Compound & Space group & System & Theory & Remark & Result & lab value \\
\hline
rhombohedral Ti$_2$CN & R$\bar{3}$m & - & r2SCAN & - & cell parameter a 3.022 Å; lattice parameter c 14.86 Å; theoretical density 5.160 g/cc; average nearest-neighbor distance 2.136 Å; distance from carbon to the closest atom in its first coordination shell 2.133 Å; distance from carbon to the furthest atom in its first coordination sphere 2.133 Å & - \\
tetragonal Al$_2$GaInSb$_4$ & P$\bar{4}$m2 & - & PBE & - & cell parameter a 4.467 Å; lattice parameter c 12.66 Å; theoretical density 4.768 g/cc; average nearest-neighbor distance 2.721 Å & - \\
cubic V$_2$Nd$_2$O$_7$ & Fd$\bar{3}$m & -1.5% biaxial strain in the (001) plane & PET-OMat-S (machine-learned potential) & - & V/N 12.3 Å^3/atom & - \\
hexagonal Hf$_2$NCl & P$\bar{6}$m2 & - & PBE & - & N(E) within ~0.2 eV of E$_F$ 0.313 states/eV per atom; mean Fermi velocity ⟨v$_F$⟩ 4.279 10⁵ m/s & - \\
epsilon-MoO$_3$ & - & -0.5% uniaxial strain along [010] & HSE06@PBE & - & theoretical band gap 3.40 eV & unstrained MoO3 (Pnma): optical gap 3.05 eV (approximate) \\
cubic TiSrO$_3$ & - & +0.75% biaxial strain in the (111) plane & PET-OMAD-S (machine-learned potential) & - & E(ε) − E(0) 1.485 meV per atom; average in-plane stress (tensile positive) 2.651 GPa & - \\
monoclinic AlIn$_2$Sc$_2$N$_5$ & C2/m & +1.5% uniaxial strain along [010] & r2SCAN & - & m$_e$* 0.57 m_0 & - \\
orthorhombic BiSnInAg$_9$ & Amm2 & +0.75% uniaxial strain along [100] & PBEsol & - & cell parameter a 4.211 Å; lattice constant b 5.953 Å; lattice parameter c 17.77 Å; theoretical density 10.54 g/cc; average nearest-neighbor distance 2.898 Å; distance from silver to the closest atom in its first coordination shell 2.872 Å & - \\
orthorhombic ordered Zr$_{0.5}$Ti$_{0.5}$Si & Pmmn & - & rSCAN & - & N(E) within ~0.2 eV of E$_F$ 0.372 states/eV per atom & - \\
TiSiO4 & C2 & +1.5% uniaxial strain along [001] & r²SCAN+rVV10 & - & V/N 16.7 Å^3/atom & - \\
rhombohedral Zn$_2$HfSnO$_6$ (zinc hafnium tin oxide) & R3, no. 146 & - & MACE-MPA-0 (machine-learned potential) & without LO-TO splitting & highest-frequency Γ mode without LO–TO splitting 703 cm⁻¹ & - \\
LuNbZr2H6 & Amm2 & at 1.5 GPa & rVV10 & - & N(E) within ~0.2 eV of E$_F$ 0.529 states/eV per atom & - \\
ordered Ba$_{0.5}$Ca$_{0.5}$HfO$_{3}$ & P4/mmm, tetragonal & on the lattice of BaSrHf2O6 & rev-vdW-DF2 & - & m$_e$* 0.50 m_0 & - \\
Pt$_2$SnS$_2$Te$_3$Se & - & isolated sheet, +1.2% uniaxial strain along a shortest lattice vector & vdW-DF-cx & - & hole effective mass (harmonic mean over directions) 0.854 m_0 & - \\
SrN2 & I4/mmm & - & PBE & - & theoretical density 4.110 g/cc; average nearest-neighbor distance 1.677 Å; cell parameter a 3.851 Å; lattice parameter c 6.301 Å; mean distance between the strontium site and the 10 closest atoms 2.740 Å & a = 3.805, c = 6.296 Å (298 K, powder X-ray diffraction) \\
orthorhombic IrTaSi$_2$ & Pmn2$_1$ & -3% biaxial strain in the (001) plane & PBE & - & V/N 14.1 Å^3/atom & - \\
hexagonal NbGaC$_2$ & P6$_3$mc & -1.5% biaxial strain in the (11-20) plane & WC & - & E(ε) − E(0) 4.070 meV per atom; average in-plane stress (tensile positive) -3.200 GPa & - \\
tetragonal TmNaO$_2$ & I4$_1$/amd & - & PBE & - & V/N 13.5 Å^3/atom & - \\
tetragonal Ti$_2$SrPbO$_6$ & P4/mmm & - & PBE & doubtful & m$_e$* 0.64 m_0 & - \\
tetragonal In$_2$Pb$_3$O$_6$ & I4/mmm & - & AM05 & - & theoretical band gap 1.29 eV & - \\
wurtzite AlN & P6$_3$mc & +0.75% biaxial strain in the (0001) plane & PBEsol & - & E(ε) − E(0) 1.618 meV per atom; average in-plane stress (tensile positive) 3.276 GPa & - \\
trigonal Zn$_4$SSe$_2$Te & P3m1 & - & MACE-MPA-0 (machine-learned potential) & - & lowest zone-centre optic mode frequency (negative when imaginary) 22.14 cm⁻¹ & - \\
orthorhombic ordered In$_{0.5}$Ga$_{0.25}$Al$_{0.25}$N & Ama2 & - & SevenNet-0 (machine-learned potential) & - & configurational energy (I$\bar{4}$ ordering taken as zero) 24.19 meV per atom & - \\
TiTa2NbC4 & Cmmm & +1.6% biaxial strain in the (001) plane & PBE & - & N(E) within ~0.2 eV of E$_F$ 0.320 states/eV per atom; E(ε) − E(0) 10.66 meV per atom; average in-plane stress (tensile positive) 9.678 GPa & - \\
GaAlAs2 & P3m1 & at 1.5 GPa & MS2 & - & m$_e$* 0.13 m_0 & - \\
LiNbO3-type MgSiO$_3$ & - & -2.4% uniaxial strain along [1-100], other dimensions held & HSE06@PBE & - & theoretical band gap 7.82 eV & unstrained MgSiO3 (enstatite, Pbca): band gap 8.8 eV (300 K, normal-incidence specular reflectance) \\
Mn2AsPS6 & - & sheet & PBEsol & - & theoretical band gap 0.20 eV & - \\
rhombohedral Al$_2$GaInO$_6$ & R3 & -1.5% uniaxial strain along [11-20] & PBE & - & average lateral strain 0.449 % & - \\
cubic CrZr$_3$N$_4$ & Pm$\bar{3}$m & - & PBEsol & - & V/N 11.3 Å^3/atom & - \\
monoclinic Zr$_6$CN$_5$ & P2/m & +3.6% uniaxial strain along [100] & PBEsol & - & V/N 12.2 Å^3/atom & - \\
beta-SrSi2 & I41/amd & -2.4% uniaxial strain along [001] & CHGNet 0.3.0 (machine-learned potential) & - & V/N 23.2 Å^3/atom & unstrained SrSi2 (I41/amd): volume 22.63 Å³/atom (diffraction) \\
tetragonal YNaAsBr & P4/mmm & -1% biaxial strain in the (001) plane & CHGNet 0.3.0 (machine-learned potential) & without LO-TO splitting & highest-frequency Γ mode without LO–TO splitting 154 cm⁻¹ & - \\